Task: estimate the WC result for Cu2CN2 (I4/mmm, no. 139) (-2.25% biaxial strain in (100), no Poisson relaxation).
Answer: computed band gap 0.34 eV

Task: estimate the DFT (r2SCAN) result for Al3Cu3Ag2 (C2/m, no. 12) (at 4 GPa).
Answer: density of states within about 0.2 eV of the Fermi level 0.213 states/eV per atom

Task: estimate the DFT (PBEsol) result for PbCdSSe (R3m, no. 160) ((10-10)-plane biaxial strain: -1%).
Answer: energy relative to the unstrained cell 1.615 meV/atom and mean in-plane stress, positive in tension -0.993 GPa

Task: estimate the MACE-MPA-0 (machine-learned potential) result for Ge6TeSe5 (Cm) (-1.2% uniaxial strain along [001]).
Answer: volume 24.4 Å³/atom

Q: What does GFN1-xTB (tight binding) give for SiGe (I-4m2, no. 119)?
A: The volume is 23.1 Å³/atom.

Q: What does rev-vdW-DF2 give for MoWO6 (Amm2, no. 38)?
A: The volume is 12.7 Å³/atom.

Task: estimate the revPBE result for AlRu8Ta3 (R3m, no. 160).
Answer: density of states within about 0.4 eV of the Fermi level 1.084 states/eV per atom

Q: What does DFT-LDA give for a two-dimensional crystal of BiSbSe3?
A: The lowest optical phonon at the zone centre (negative if imaginary) is 49.34 cm⁻¹.

As measured, InSb (zinc blende, F-43m) has a highest zone-centre phonon of 180 cm⁻¹ (Raman spectroscopy).
Task: estimate the DFT (r2SCAN) result for wurtzite InSb (P63mc) (remark: without LO-TO splitting).
Answer: highest zone-center phonon frequency 176 cm-1

In the lab, SnGaCaH (P3m1) shows a volume of 20.68 Å³/atom (diffraction).
Q: What does DFT (PBE) give for SnGaCaH (P3m1, no. 156)?
A: The volume is 20.7 Å³/atom.

Task: estimate the MACE-MPA-0 (machine-learned potential) result for NbTiSe2Te2 (Pm, no. 6).
Answer: formation energy -0.80 eV/atom

Task: estimate the PBE0 result for AlVO4 (P-421m).
Answer: computed smallest direct gap 2.939 eV